{"formula": "Fr2NpI6", "sg": "Fm-3m", "xc": "HSE06", "calculated minimum vertical gap between the valence and conduction bands [eV]": 2.22}
{"formula": "CdIn2Br2Cl2", "sg": "C2/m", "xc": "HSE06", "calculated minimum vertical gap between the valence and conduction bands [eV]": 2.90, "calculated E_g^SOC [eV]": 2.87}
{"formula": "orthorhombic Nd2NiO4", "sg": "Cmce", "xc": "HSE06", "remark": "4f levels left out", "calculated minimum vertical gap between the valence and conduction bands [eV]": 4.30}
{"formula": "KPtO2", "sg": "Cmcm", "xc": "r2SCAN", "calculated minimum vertical gap between the valence and conduction bands [eV]": 0.62, "calculated E_g^SOC [eV]": 0.55}
{"formula": "Li2CeNdO2Te2", "sg": "P4mm", "xc": "HSE06", "remark": "4f levels left out", "calculated minimum vertical gap between the valence and conduction bands [eV]": 2.68}
{"formula": "lithium hexathiohypodiphosphate (Li4P2S6)", "sg": "P-3m1", "xc": "HSE06", "calculated minimum vertical gap between the valence and conduction bands [eV]": 3.76, "calculated E_g^SOC [eV]": 3.72, "lab value": "Li4P2S6 (trigonal P321): band gap 3.74 eV (powder, diffuse reflectance spectroscopy)"}
{"formula": "scandium phosphate (ScPO4)", "sg": "Cmcm", "xc": "HSE06", "calculated minimum vertical gap between the valence and conduction bands [eV]": 5.62, "calculated E_g^SOC [eV]": 5.43, "lab value": "ScPO4 (I41/amd): optical gap 7.5 eV (powder, exciton peak in VUV luminescence excitation spectrum)"}
{"formula": "AuHfF6", "sg": "I4/mmm", "xc": "HSE06", "calculated minimum vertical gap between the valence and conduction bands [eV]": 2.53, "calculated E_g^SOC [eV]": 2.16}
{"formula": "thulium orthoferrite (TmFeO3)", "sg": "Pnma", "xc": "HSE06", "remark": "4f levels left out", "calculated minimum vertical gap between the valence and conduction bands [eV]": 3.67}
{"formula": "barium pyrovanadate (Ba2V2O7)", "sg": "P-1", "xc": "GW (G₀W₀@r2SCAN)", "calculated minimum vertical gap between the valence and conduction bands [eV]": 5.14, "quasiparticle renormalization factor Z at the VBM": 0.74, "quasiparticle renormalization factor Z at the CBM": 0.73, "calculated E_g^SOC [eV]": 5.11, "calculated lowest direct bandgap including spin-orbit interaction [eV]": 5.14}
{"formula": "BaSrW2O8", "sg": "I-4m2", "xc": "HSE06", "calculated minimum vertical gap between the valence and conduction bands [eV]": 6.15, "calculated E_g^SOC [eV]": 6.11, "calculated lowest direct bandgap including spin-orbit interaction [eV]": 6.14}
{"formula": "vanadyl molybdate (VMoO5)", "sg": "P4/n", "xc": "GW (G₀W₀@r2SCAN)", "calculated minimum vertical gap between the valence and conduction bands [eV]": 2.32, "calculated E_g^SOC [eV]": 2.31, "quasiparticle renormalization factor Z at the VBM": 0.69, "quasiparticle renormalization factor Z at the CBM": 0.72, "lab value": "band gap 1.6 eV (photoacoustic spectroscopy), optical gap 0.9 eV (direct allowed extrapolation, lower of two edges, photoacoustic spectroscopy)"}
{"formula": "C7H16B9N", "sg": "Cc", "xc": "HSE06", "calculated minimum vertical gap between the valence and conduction bands [eV]": 3.45, "calculated E_g^SOC [eV]": 3.45}
{"formula": "Rb3Ca2PbF9", "sg": "P-3m1", "xc": "HSE06", "calculated minimum vertical gap between the valence and conduction bands [eV]": 6.48, "calculated E_g^SOC [eV]": 5.88, "calculated lowest direct bandgap including spin-orbit interaction [eV]": 5.96}
{"formula": "AgScV2O7", "sg": "C2", "xc": "HSE06", "calculated minimum vertical gap between the valence and conduction bands [eV]": 3.53, "calculated E_g^SOC [eV]": 3.27}
{"formula": "K2Np2VS6", "sg": "C2/m", "xc": "HSE06", "calculated minimum vertical gap between the valence and conduction bands [eV]": 1.51}
{"formula": "Cs2WBr4F2", "sg": "I4/mmm", "xc": "r2SCAN+U+rVV10", "calculated minimum vertical gap between the valence and conduction bands [eV]": 2.20, "calculated E_g^SOC [eV]": 2.12, "calculated lowest direct bandgap including spin-orbit interaction [eV]": 2.16}
{"formula": "Ba4BiAsCl2", "sg": "P2/m", "xc": "HSE06", "calculated minimum vertical gap between the valence and conduction bands [eV]": 1.20, "calculated E_g^SOC [eV]": 0.89, "calculated lowest direct bandgap including spin-orbit interaction [eV]": 0.89}
{"formula": "Sr2VS4", "sg": "Pnma", "xc": "HSE06", "calculated minimum vertical gap between the valence and conduction bands [eV]": 1.30}
{"formula": "SrFePuO6", "sg": "P-31c", "xc": "r2SCAN+U", "calculated minimum vertical gap between the valence and conduction bands [eV]": 1.71, "calculated E_g^SOC [eV]": 1.34}
{"formula": "CaTe3O8", "sg": "C2/c", "xc": "GW (G₀W₀@r2SCAN)", "calculated minimum vertical gap between the valence and conduction bands [eV]": 4.37, "quasiparticle renormalization factor Z at the VBM": 0.78, "quasiparticle renormalization factor Z at the CBM": 0.81, "calculated E_g^SOC [eV]": 4.25, "calculated lowest direct bandgap including spin-orbit interaction [eV]": 4.33}
{"formula": "BaCaZnSn", "sg": "F-43m", "xc": "HSE06", "calculated minimum vertical gap between the valence and conduction bands [eV]": 0.46, "calculated E_g^SOC [eV]": 0.27, "calculated lowest direct bandgap including spin-orbit interaction [eV]": 0.42}
{"formula": "CuSi2P3", "sg": "Cc", "xc": "HSE06", "calculated minimum vertical gap between the valence and conduction bands [eV]": 0.98, "calculated E_g^SOC [eV]": 0.98}
{"formula": "GdHIF", "sg": "R-3m", "xc": "HSE06", "calculated minimum vertical gap between the valence and conduction bands [eV]": 4.37, "calculated E_g^SOC [eV]": 3.91}
{"formula": "Cs4AsF", "sg": "C2/c", "xc": "HSE06", "calculated minimum vertical gap between the valence and conduction bands [eV]": 0.44, "calculated E_g^SOC [eV]": 0.40, "calculated lowest direct bandgap including spin-orbit interaction [eV]": 0.42}
{"formula": "Rb2CmF6", "sg": "P-62m", "xc": "HSE06", "calculated minimum vertical gap between the valence and conduction bands [eV]": 1.95}
{"formula": "C12H36I4O6S6Zn", "sg": "R-3", "xc": "HSE06", "calculated minimum vertical gap between the valence and conduction bands [eV]": 2.49, "calculated E_g^SOC [eV]": 2.38, "calculated lowest direct bandgap including spin-orbit interaction [eV]": 2.38}
{"formula": "Ti2Ni2AlSb", "sg": "I-42d", "xc": "HSE06", "calculated minimum vertical gap between the valence and conduction bands [eV]": 0.79, "calculated E_g^SOC [eV]": 0.79, "calculated lowest direct bandgap including spin-orbit interaction [eV]": 0.79}
{"formula": "LiTlS", "sg": "P4/nmm", "xc": "HSE06", "calculated minimum vertical gap between the valence and conduction bands [eV]": 1.98, "calculated E_g^SOC [eV]": 1.37, "calculated lowest direct bandgap including spin-orbit interaction [eV]": 1.89}
{"formula": "KMnCl4", "sg": "C2/c", "xc": "HSE06", "calculated minimum vertical gap between the valence and conduction bands [eV]": 2.40}
{"formula": "RbSn2VF8", "sg": "P-1", "xc": "r2SCAN+U+rVV10", "calculated minimum vertical gap between the valence and conduction bands [eV]": 1.86, "calculated E_g^SOC [eV]": 1.79}
{"formula": "C20H28NiS6", "sg": "P-1", "xc": "HSE06", "calculated minimum vertical gap between the valence and conduction bands [eV]": 0.83, "calculated E_g^SOC [eV]": 0.83}